How well do first-principles methods describe 2H-TaS2 (P63/mmc)?

### Formation energy
| source | value | notes |
|---|---|---|
| measured | -354 kJ/mol, or -1.223 eV/atom | formation enthalpy, powder, Kubaschewski's thermochemical tables |
| optB86b-vdW | -1.132 eV/atom | calculated |
| r²SCAN+rVV10 | -1.214 eV/atom | calculated |
| vdW-DF-cx | -1.303 eV/atom | calculated |
| PBE+D3(BJ) | -1.181 eV/atom | calculated |
| r²SCAN+D3(BJ) | -1.282 eV/atom | calculated |
| vdW-DF3-opt2 | -1.139 eV/atom | calculated |
| r²SCAN+D3(BJ)-ATM | -1.277 eV/atom | calculated |
| r²SCAN+D4 | -1.216 eV/atom | calculated |
| rev-vdW-DF2 | -1.195 eV/atom | calculated |
| optB88-vdW | -1.334 eV/atom | calculated |
| HSE06+D3(BJ) | -1.278 eV/atom | calculated |
| LDA+SOC | -1.226 eV/atom | calculated |
| rVV10 | -1.154 eV/atom | calculated |
| DFT (LDA) | -1.338 eV/atom | calculated |

### Debye temperature
| source | value | notes |
|---|---|---|
| measured | 236 K | 2H, calorimetric, specific heat |
| r²SCAN+rVV10 | 274 K | calculated |

### Lattice constant c
| source | value | notes |
|---|---|---|
| measured | 12.06 Å | powder XRD |
| PBE+D3(BJ) | 11.74 Å | calculated |
| rVV10 | 12.15 Å | calculated |
| r²SCAN+D3(BJ) | 12.1 Å | calculated |

### Plasma energy
| source | value | notes |
|---|---|---|
| measured | 2.98 eV | single crystal, in the basal plane, in-plane reflectivity |
| PBE+D3(BJ) | 3.172 eV | calculated |
| r²SCAN, from the optical spectrum | 3.08 eV | calculated |
| r²SCAN, from the Fermi surface | 3.08 eV | calculated |
| r²SCAN+rVV10, from the optical spectrum | 2.31 eV | calculated |

### Density
| source | value | notes |
|---|---|---|
| measured | 6.86 g/cm³ | hexagonal |
| measured | 6.93 g/cm³ | 2s, x-ray |
| vdW-DF3-opt2 | 7.17 g/cm³ | calculated |
| r²SCAN+D3(BJ) | 7.044 g/cm³ | calculated |
| rev-vdW-DF2 | 6.94 g/cm³ | calculated |
| r²SCAN+rVV10 | 6.96 g/cm³ | calculated |
| optB86b-vdW | 7.09 g/cm³ | calculated |
| r²SCAN+D4 | 6.85 g/cm³ | calculated |
| PBE+D3(BJ) | 7.176 g/cm³ | calculated |

### Volume
| source | value | notes |
|---|---|---|
| measured | 19.18 Å³/atom | diffraction |
| PBE+rVV10L | 19.9 Å³/atom | calculated |
| r²SCAN+D3(BJ)-ATM | 19.49 Å³/atom | calculated |
| r²SCAN+D3(BJ) | 19.26 Å³/atom | calculated |
| BEEF-vdW | 21.05 Å³/atom | calculated |
| optB88-vdW | 19.57 Å³/atom | calculated |
| optB86b-vdW | 19.13 Å³/atom | calculated |
| DFT (LDA) | 17.89 Å³/atom | calculated |
| rev-vdW-DF2 | 19.16 Å³/atom | calculated |
| r²SCAN+rVV10 | 19.5 Å³/atom | calculated |
| vdW-DF3-opt2 | 18.93 Å³/atom | calculated |
| HSE06+D3(BJ) | 17.98 Å³/atom | calculated |
| PBE+D3(BJ) | 18.9 Å³/atom | calculated |
| rVV10 | 19.82 Å³/atom | calculated |
| vdW-DF-cx | 19.04 Å³/atom | calculated |

### Lattice constant a
| source | value | notes |
|---|---|---|
| measured | 3.315 Å | 2H |
| measured | 3.31 Å | 2H |
| measured | 3.316 Å | 2H (C27) |
| measured | 3.314 Å | hexagonal |
| r²SCAN+D3(BJ) | 3.32 Å | calculated |
| rVV10 | 3.361 Å | calculated |
| PBE+D3(BJ) | 3.301 Å | calculated |

### Highest zone-center phonon (calculated without LO-TO splitting)
| source | value | notes |
|---|---|---|
| measured | 400 cm⁻¹ | 2H, Raman spectroscopy |
| PBE+D3(BJ) | 397.7 cm⁻¹ | calculated |
| vdW-DF-C09 | 399.9 cm⁻¹ | calculated |
| rev-vdW-DF2 | 394.8 cm⁻¹ | calculated |
| rVV10 | 383.5 cm⁻¹ | calculated |
| optB88-vdW | 399.9 cm⁻¹ | calculated |
| BEEF-vdW | 385.9 cm⁻¹ | calculated |
| r²SCAN+D3(BJ)-ATM | 405.8 cm⁻¹ | calculated |
| r²SCAN+D3(BJ) | 406.9 cm⁻¹ | calculated |
| HSE06+D3(BJ) | 422 cm⁻¹ | calculated |
| DFT (LDA) | 402.6 cm⁻¹ | calculated |
| r²SCAN+rVV10 | 404.7 cm⁻¹ | calculated |